formula & space group & theory & result & experimental value \\
\hline
SbAsSe4 & C2/m & r2SCAN+rVV10 & volume 28.1 Å³/atom & - \\
Al4Co3 & R-3m & r2SCAN & energy of formation -0.40 eV/atom & - \\
Cs2S & P63/mmc & r2SCAN+rVV10 & energy of formation -1.08 eV/atom & Cs2S (Pnma): formation enthalpy = -339 kJ/mol (298 K) \\
CdMgSi & Pm & r2SCAN & net moment 0.00 μB/atom & - \\
AuCdS2 & C2/m & r2SCAN & volume 22.4 Å³/atom & - \\
Ni2MoO5 & I41/amd & r2SCAN & calculated band gap 0.62 eV & - \\
La2GeTe4 & P4/mmm & r2SCAN+rVV10 & density 6.18 g/cm³; energy above competing phases 317 meV/atom; cohesive energy 4.31 eV/atom; states at Fermi level 0.36 per eV per atom & - \\
TlKGe2Te3 & P213 & r2SCAN+rVV10 & volume 32.8 Å³/atom & - \\
PdMnGe2 & P21/c & r2SCAN & density 8.09 g/cm³; energy above competing phases 42 meV/atom; cohesive energy 4.03 eV/atom; states at Fermi level 0.37 per eV per atom & - \\
AuCsI4O12 & P-1 & r2SCANh & calculated band gap 3.21 eV & AuCsI4O12 (C2): band gap = 2.6 eV \\
ScPdTe3 & C2/m & r2SCAN+rVV10 & volume 27.7 Å³/atom & - \\
Ni5O12As2 & C2 & r2SCAN+U & bulk modulus 113 GPa & - \\